First-principles data

## Zn3CdTeSe3 (R3m)
PET-OMAD-S (machine-learned potential) results
Hill-averaged shear modulus GH: 23.32 GPa
isotropic Young's modulus in the Voigt–Reuss–Hill (VRH) scheme: 61.38 GPa
highest Gamma-point phonon wavenumber of the calculated cell: 201.8 1/cm
energy relative to the composition-weighted average of Zn3CdTe4 and Zn3CdSe4 in their P-43m forms: 15.29 meV atom⁻¹
ν_VRH: 0.316
longitudinal sound velocity vl (polycrystalline): 3.950 km s⁻¹

## TiNbCN (I-4m2)
PET-OMAD-S (machine-learned potential) results
Hill-averaged shear modulus GH: 166.5 GPa
isotropic Young's modulus in the Voigt–Reuss–Hill (VRH) scheme: 413.6 GPa
highest Gamma-point phonon wavenumber of the calculated cell: 717.5 1/cm
energy relative to the composition-weighted average of TiNbN2 and TiNbC2 in their P4/mmm forms: -39.50 meV atom⁻¹
ν_VRH: 0.242
longitudinal sound velocity vl (polycrystalline): 8.516 km s⁻¹
lab value: TiNbCN (alloy, Fm-3m): Young's modulus 460 GPa (sound velocity), Poisson's ratio 0.22 (sound velocity)

## PtNi6 (C2/m)
MEAM (force field) results
Hill-averaged shear modulus GH: 79.54 GPa
isotropic Young's modulus in the Voigt–Reuss–Hill (VRH) scheme: 210.4 GPa

## Cd8TeSe6S (F-43m)
Stillinger-Weber (force field) results
Hill-averaged shear modulus GH: 30.30 GPa
isotropic Young's modulus in the Voigt–Reuss–Hill (VRH) scheme: 76.32 GPa
highest Gamma-point phonon wavenumber of the calculated cell: 334.1 1/cm
energy relative to the composition-weighted average of Cd4Se3S and Cd4TeSe3 in their P-43m forms: 6.182 meV atom⁻¹
ν_VRH: 0.260
longitudinal sound velocity vl (polycrystalline): 4.056 km s⁻¹